First-principles data

At the HSE06 level, MgZnGa2AlAs3S2 (R3m) shows a heat of formation of -0.77 eV per atom. According to r²SCAN, monoclinic LaGaSiO$_5$ (C2/c, #15) (treated as non-magnetic) has a heat of formation of -3.02 eV per atom. According to r²SCAN, tetragonal Mn$_2$FeRu (I4/mmm, #139) has a heat of formation of -0.03 eV per atom. According to r²SCAN, tetragonal TiCr$_2$In (P4$_2$/mmc, #131) (treated as non-magnetic) has a heat of formation of 0.38 eV per atom. At the r²SCAN level, tetragonal Li$_2$Cu$_2$O$_3$ (I4/mmm, #139) shows a heat of formation of -1.21 eV per atom. According to r²SCAN, monoclinic CaAgCuCl$_4$ (P2$_1$, #4) has a heat of formation of -1.50 eV per atom. According to r²SCAN, Mg2NF (R-3m) has a heat of formation of -1.92 eV per atom. At the r2SCAN+rVV10 level, Bi2TeSe6 (C2) shows a heat of formation of -0.24 eV per atom. According to r2SCAN+rVV10, BiSc3Te6 (Cm) has a heat of formation of -1.13 eV per atom. According to r2SCAN+rVV10, In2SiS5 (Cmc21) has a heat of formation of -0.71 eV per atom. According to r²SCAN, hexagonal LiZr$_2$S$_3$ (P6$_3$/mmc, #194) has a heat of formation of -1.74 eV per atom. At the r2SCAN+rVV10 level, SbAsTe2Se (C2/m) shows a heat of formation of -0.12 eV per atom. At the r2SCAN+rVV10 level, LaPO4 (Cmcm) (no spin) shows a heat of formation of -3.32 eV per atom. In experiments on LaPO4 (P21/c), the formation enthalpy is -1994 kJ/mol, or -3.445 eV/atom (powder, 298 K, oxide melt solution calorimetry). At the r2SCAN+rVV10 level, monoclinic Bi$_3$GaTe$_6$ (P2$_1$/m, #11) shows a heat of formation of -0.28 eV per atom. According to r²SCAN, rhombohedral Al$_3$VO$_7$ (R3, #146) has a heat of formation of -2.95 eV per atom. According to r²SCAN, orthorhombic LaRhB (Amm2, #38) has a heat of formation of -0.70 eV per atom.